Computed values

Within hybrid DFT (HSE06), P substituting for S (site 1 of 8) in BeCdZn2S4 (space group Cm) (1 in 16) (remark: doubtful) is found to have a calculated maximum bandgap in the neighbourhood of the Fermi energy of 2.358 eV, a total spin moment per cell of 0.000 μ_B and a maximum spin magnetic moment on a single atom of 0.000 μ_B.

Within DFT (r2SCAN), the neutral O interstitial in strontium lead germanide (Sr2PbGe2) (space group Cmmm, orthorhombic) (30-atom cell) is found to have a density of states N(E) averaged over approximately E_F ± 0.4 eV of 0.343 states/eV per atom.

A neutral Y vacancy defect in Y-Au-In compound Y2Au2In (space group P4/mbm, tetragonal) (30-atom cell) was studied in DFT (r2SCAN), where its density of states N(E) averaged over approximately E_F ± 0.4 eV equals 0.582 states/eV per atom.

the fluorite-type PtIn2(311) surface (7.7 Å film) was studied in DFT (PBEsol), where its calculated electronic band gap equals 0.00 eV.

The (100) face of U-Pd-In compound U2Pd2In (space group P4/mbm, tetragonal) (11.2 Å film) was studied in SOGGA (remark: doubtful: it includes the strain energy of another functional's geometry), where its E_surf equals 1.78 J/m².

scandium rhodium boride (ScRh3B2) (space group P6/mmm, hexagonal) was studied in DFT (PBEsol), where its density of states N(E) averaged over approximately E_F ± 0.4 eV equals 0.434 states/eV per atom.

Al substituting for Cd in BeCdSi2As4 (space group I-4) (1 in 4) was studied in DFT (r2SCAN), where its cell parameter a equals 5.590 Å, its unit-cell parameter c equals 10.83 Å, its mean distance between the dopant and its 4 nearest neighbours equals 2.471 Å and its change in average atomic volume equals -1.035 %.

Within hybrid DFT (HSE06), wolframite-type ScNbO4 (space group P2/c) is found to have a calculated maximum bandgap in the neighbourhood of the Fermi energy of 5.204 eV and a calculated E_LUMO − E_HOMO of 5.204 eV. When it is measured, the band gap is 4.8 eV (monoclinic wolframite-type, powder, UV-vis diffuse reflectance).

the LaRu2Si2N(100) surface (space group I4/mmm, tetragonal) (4.1 Å film) was studied in DFT (r2SCAN) (remark: doubtful), where its density of states N(E) averaged over approximately E_F ± 0.2 eV equals 0.390 states/eV per atom.

Within HLE17, the Cs3H2F(100) surface (space group I4/mmm, tetragonal) (4.3 Å film) is found to have an E_vac − E_CBM of 0.86 eV.

The (110) face of Ta-Mn-Ru compound Ta3MnRu2 (space group P4/mmm, tetragonal) (8.6 Å film) was studied in DFT (r2SCAN), where its density of states N(E) averaged over approximately E_F ± 0.2 eV equals 0.693 states/eV per atom.

The (100) surface of Cu2Sb-type MnAlGe (space group P4/nmm) (5.8 Å film) was studied in PET-OMat-S (machine-learned potential), where its E_surf equals 1.35 J/m².

the InAl4As4Sb(11-20) surface (space group R3m, rhombohedral) (6.2 Å film) was studied in DFT (PBEsol), where its E_vac − E_CBM equals 4.98 eV.

Within hybrid DFT (HSE06), a Cd dopant on an In site (5-fold site) in Ca-Au-In compound CaAu2In2 (space group P-1, triclinic) (1 in 12) is found to have a density of states N(E) averaged over approximately E_F ± 0.4 eV of 0.236 states/eV per atom.

Within DFT (r2SCAN), the Co-In compound Co8In (space group I4/mmm, tetragonal) is found to have a magnetization M of 1.56 μ_B/atom.

Within DFT (r2SCAN), the (110) surface of TaRhCuGa (space group F-43m) (10.8 Å film) is found to have an E_surf of 1.97 J/m².

Within r²SCAN+SOC, strontium palladium antimonide (SrPd2Sb) (space group Pnma, orthorhombic) (remark: doubtful: it includes the strain energy of another functional's geometry) is found to have an E_form of -0.84 eV/atom.

A Bi dopant on a Hf site (site 2 of 2) in barium hafnium nitride (BaHf3N4) (space group P6_3/mmc, hexagonal) (1 in 18) was studied in PET-MAD-S 1.6 (machine-learned potential), where its substitutional energy equals 6.35 eV.

A neutral Sc interstitial in Cs2RbScAt6 (space group Fm-3m, cubic) (30-atom cell, from the pure elements) was studied in DFT (r2SCAN), where its formation enthalpy equals 1.74 eV.

the Li2HCl(11-20) surface (space group R-3m, rhombohedral) (11.6 Å film) was studied in DFT (LDA), where its valence band maximum below the vacuum level equals 5.53 eV.

The (110) face of Ca-Mg-Au-Al compound CaMgAuAl (space group C2/m, monoclinic) (8.1 Å film) was studied in r²SCAN+rVV10 (remark: doubtful: it includes the strain energy of another functional's geometry), where its E_surf equals 1.23 J/m².

the Hf-Ru-Co-Al compound HfRuCoAl (space group F-43m, cubic) was studied in r²SCAN+SOC, where its density of states N(E) averaged over approximately E_F ± 0.4 eV equals 0.159 states/eV per atom.

A neutral Na vacancy defect in cesium sodium thallium fluoride (Cs2NaTlF6) (space group Fm-3m, cubic) (40-atom cell) was studied in r²SCAN+D3(BJ)-ATM, where its calculated maximum bandgap in the neighbourhood of the Fermi energy equals 4.298 eV and its calculated E_LUMO − E_HOMO equals 0.000 eV.

A (100) film of Sr6MgAg (about 9 Å thick ({110} on the underlying tetragonal axes), with In for the outermost Mg) was studied in DFT (PBEsol) (remark: doubtful), where its density of states N(E) averaged over approximately E_F ± 0.2 eV equals 1.301 states/eV per atom.